HSE06 predicts that monoclinic In₃TlS₅ (P2₁/m) has a calculated minimum direct band gap of 2.22 eV and a bandgap calculated with spin–orbit coupling (SOC) of 2.19 eV. HSE06 gives orthorhombic TaRuNiO₆ (Cmmm) a calculated minimum direct band gap of 1.97 eV, a theoretical density of 7.44 g/cc and a ΔE vs. competing phases of 23 meV atom⁻¹. HSE06 gives InAl2As3 (Imm2) a calculated minimum direct band gap of 1.89 eV. HSE06 predicts that cubic HfO2 (Fm-3m) has a calculated minimum direct band gap of 5.41 eV. As measured, HfO2 (phase not stated) has a smallest direct gap of 5.9 eV. HSE06 predicts that MgSc2S4 (Cmc21) has a calculated minimum direct band gap of 2.38 eV. In experiments on MgSc2S4 (Fd-3m), the band gap is 3.0 eV (powder, 300 K, optical). r2SCAN+U predicts that orthorhombic CoYSr₂O₅ (Pnma) has a calculated minimum direct band gap of 1.91 eV. HSE06 predicts that orthorhombic TlFeO₄C (Pnma) has a calculated minimum direct band gap of 2.60 eV and a theoretical density of 5.97 g/cc. r2SCAN+rVV10 gives monoclinic Bi₂SiSe₅ (P2₁/c) a calculated minimum direct band gap of 1.13 eV. r2SCAN+U predicts that orthorhombic FeBiCaO₄ (Pbca) has a calculated minimum direct band gap of 2.94 eV. r2SCAN+rVV10 gives rhombohedral B₆Sb (R-3m) a calculated minimum direct band gap of 2.66 eV. r2SCAN+U gives LuCuO3 (P21/c) a calculated minimum direct band gap of 0.40 eV. r2SCAN predicts that hexagonal CaNaAs (P-62m) has a calculated minimum direct band gap of 1.50 eV. r2SCAN+U predicts that orthorhombic Cr₂O₅ (Pmmn) has a calculated minimum direct band gap of 1.63 eV. r2SCAN+U predicts that monoclinic CrP₂O₇ (P2₁) has a calculated minimum direct band gap of 0.71 eV. r2SCAN+rVV10 gives orthorhombic K₂GeO₂S (Cmcm) a calculated minimum direct band gap of 3.52 eV. HSE06 predicts that NaBe4N3 (Cmcm) has a calculated minimum direct band gap of 5.50 eV. r2SCAN+U predicts that monoclinic V₂O₃ (C2/c) has a calculated minimum direct band gap of 0.87 eV. In the lab, it shows a band gap of 0.6 eV (at an unstated temperature). HSE06 predicts that rhombohedral NbNSe (R-3m) has a calculated minimum direct band gap of 0.65 eV and a bandgap calculated with spin–orbit coupling (SOC) of 0.28 eV. HSE06 predicts that tetragonal SrB₄O₇ (P4₁2₁2) has a calculated minimum direct band gap of 9.48 eV, a theoretical density of 4.02 g/cc and a ΔE vs. competing phases of 8 meV atom⁻¹. Measurements on SrB4O7 (Pmn21) find a density of 4 g/cm³. HSE06 predicts that tetragonal ordered Mg₀.₂₅Zn₀.₇₅Te (I-42m) has a calculated minimum direct band gap of 2.35 eV, a theoretical density of 5.03 g/cc and a ΔE vs. competing phases of 11 meV atom⁻¹. Experimentally, Mg0.25Zn0.75Te (alloy, F-43m) has a band gap of 2.4 eV (UV-vis-NIR transmittance). HSE06 gives orthorhombic Sc₂SeS₂ (Fddd) a calculated minimum direct band gap of 1.53 eV. r2SCAN+rVV10 gives monoclinic Bi₂SO₅ (Pc) a calculated minimum direct band gap of 1.77 eV. HSE06 gives Cs2SrSi4 (R3) a calculated minimum direct band gap of 2.18 eV and a bandgap calculated with spin–orbit coupling (SOC) of 2.12 eV. r2SCAN+rVV10 predicts that orthorhombic SnCa₂S₄ (Fdd2) has a calculated minimum direct band gap of 1.62 eV. r2SCANh predicts that CsCl-type CsI has a calculated minimum direct band gap of 5.13 eV, a bandgap calculated with spin–orbit coupling (SOC) of 4.80 eV, a theoretical density of 4.38 g/cc and a ΔE vs. competing phases of -271 meV atom⁻¹. In experiments on it, the band gap is 6.2 eV, the band gap is 6.4 eV and the density is 4.51 g/cm³ (CsCl type). r2SCAN+U predicts that LiCo3Fe7GeO16 (R3m) has a calculated minimum direct band gap of 1.51 eV. r2SCAN0 gives SiO2 (Ia-3d) a calculated minimum direct band gap of 8.71 eV, a theoretical density of 1.96 g/cc and a ΔE vs. competing phases of 19 meV atom⁻¹. In the lab, SiO2 (P42/mnm) shows an optical gap of 8.75 eV (single crystal, 290 K, optical absorption threshold). In the lab, SiO2 (amorphous, fused quartz glass) shows a density of 2.2 g/cm³ (293 K). r2SCAN+rVV10 gives monoclinic NbBiO₅ (P2₁/c) a calculated minimum direct band gap of 1.60 eV. r2SCAN+rVV10 predicts that tetragonal GeV₂O₇ (P-42₁m) has a calculated minimum direct band gap of 3.49 eV. HSE06 predicts that rhombohedral HfLi₂TeO₆ (R3) has a calculated minimum direct band gap of 5.23 eV and a bandgap calculated with spin–orbit coupling (SOC) of 5.06 eV. In the lab, HfLi2TeO6 (R3) shows a band gap of 3.98 eV (powder). HSE06 predicts that Li3CaCuTe3 (R3m) has a calculated minimum direct band gap of 2.77 eV. HSE06 predicts that KBa3CrTiRu2O12 (Cmme) has a calculated minimum direct band gap of 0.90 eV.